{"formula": "magnesium pyroarsenate", "sg": "P-3, #147", "xc": "DFT (r2SCAN)", "bulk modulus [GPa]": 109}
{"formula": "TaNbIr", "sg": "Cmmm, #65", "xc": "DFT (r2SCAN)", "bulk modulus [GPa]": 262}
{"formula": "HfZr₂WC₄", "sg": "R-3m, #166", "xc": "DFT (r2SCAN)", "bulk modulus [GPa]": 270}
{"formula": "Sc₂Ti₃O₉", "sg": "C2/c, #15", "xc": "DFT (r2SCAN)", "bulk modulus [GPa]": 191}
{"formula": "PbCd₁₄Te₁₆", "sg": "P-42m, #111", "xc": "r2SCAN+rVV10", "bulk modulus [GPa]": 37}
{"formula": "MnIn₁₅Te₇Se₁₆I", "sg": "Cm, #8", "xc": "r2SCAN+rVV10", "bulk modulus [GPa]": 18}
{"formula": "Ca₄Tc₅O₂₀", "sg": "C2/c, #15", "xc": "DFT (r2SCAN)", "bulk modulus [GPa]": 61}
{"formula": "NaPb₂NdTi₄O₁₂", "sg": "Pm, #6", "xc": "DFT (r2SCAN)", "bulk modulus [GPa]": 126}
{"formula": "aluminium oxyhydroxide", "sg": "P2₁/m, #11", "xc": "r2SCAN+rVV10", "bulk modulus [GPa]": 135, "expt.": "AlO(OH) (Pmn21): bulk modulus = 152 GPa (powder, static compression)"}
{"formula": "IrO3", "sg": "Im-3", "xc": "DFT (r2SCAN)", "bulk modulus [GPa]": 120}
{"formula": "Sn₃(SO₄)₂(SeO₄)₄", "sg": "P-1, #2", "xc": "r2SCAN+rVV10", "bulk modulus [GPa]": 32}
{"formula": "Ca₂Pt₃O₈", "sg": "R-3m, #166", "xc": "DFT (r2SCAN)", "bulk modulus [GPa]": 133}
{"formula": "YNi₆Ge₆", "sg": "P6/mmm, #191", "xc": "DFT (r2SCAN)", "bulk modulus [GPa]": 151}
{"formula": "LaFe₃Pt₂", "sg": "P6/mmm, #191", "xc": "DFT (r2SCAN)", "bulk modulus [GPa]": 132}
{"formula": "CsRh₃O₆", "sg": "C2/m, #12", "xc": "DFT (r2SCAN)", "bulk modulus [GPa]": 63}
{"formula": "FeCrO₃", "sg": "R32, #155", "xc": "r2SCAN+U", "bulk modulus [GPa]": 225}